1. hexagonal ordered Mg0.5Zn0.5O (P-6m2, no. 187), under biaxial strain of -3% in the (0001) plane: CHGNet 0.3.0 (machine-learned potential) volume 11 Å³ per atom
2. rock-salt CaSe (Fm-3m), +3% uniaxial strain along [001]: DFT (PBE) volume 27 Å³ per atom
3. hexagonal BP (P-6m2, no. 187): GFN1-xTB (tight binding) volume 11 Å³ per atom; vs lab value: BP (F-43m): volume = 11.68 Å³/atom (diffraction)
4. hexagonal La2O2S (P-3m1, no. 164), under 2 GPa pressure: DFT (PBE) volume 20 Å³ per atom; vs lab value: La2O2S (P-3m1) at ambient pressure: volume = 19.70 Å³/atom (diffraction)
5. trigonal Mg2SrAs2 (P-3m1, no. 164): DFT (PBEsol) volume 25 Å³ per atom
6. orthorhombic ordered Si0.5Sn0.5 (Imm2, no. 44): r2SCAN+rVV10 volume 28 Å³ per atom
7. InAs: DFT (PBEsol) volume 28 Å³ per atom; vs lab value: volume = 27.79 Å³/atom (diffraction)
8. GaN: DFT (PBE) volume 12 Å³ per atom; vs lab value: volume = 11.52 Å³/atom (diffraction)